Al2Be6O9 (P-31m)
functional: r2SCAN
formation energy: -3.02 eV per atom

Ag23PbHgO32P7 (P1)
functional: r2SCANh
formation energy: -1.13 eV per atom

Ge4Se3S (P-1)
functional: r2SCAN+rVV10
formation energy: -0.23 eV per atom

C54 TiGe2 (Fddd)
functional: LDA
formation energy: -0.52 eV per atom

Th3As4 (Pnma)
functional: r2SCAN+rVV10
formation energy: -1.40 eV per atom

Sc2Zr2Tl2C3 (R-3m)
functional: r2SCAN
formation energy: -0.71 eV per atom

SnNb3 (P4/mmm)
functional: r2SCAN
formation energy: -0.08 eV per atom
observed: NbSn0.3333 (alloy, Pm-3n): formation enthalpy = -21.59 kJ/mol (298 K, Knudsen effusion mass spectrometry at high temperature)

LiBaAs (P63/mmc)
functional: r2SCAN
formation energy: -1.18 eV per atom

Hf3Sr2N5 (R-3m)
functional: r2SCAN
formation energy: -1.67 eV per atom

Nb6AlBi (P4/nmm)
functional: r2SCAN
formation energy: -0.10 eV per atom

Cu2GeO3 (Cc)
functional: HSE06
formation energy: -0.97 eV per atom

Ga2In6Ag2As7Te3 (C2)
functional: r2SCAN
formation energy: -0.33 eV per atom

Ga15Y8Sb (P3m1)
functional: r2SCAN
formation energy: -0.75 eV per atom

AlInO3 (C2/m)
functional: PBEsol
formation energy: -2.31 eV per atom

ZnPd2Si (P21)
functional: r2SCAN
formation energy: -0.54 eV per atom

BaCaSn2 (Pmn21)
functional: r2SCAN
formation energy: -0.76 eV per atom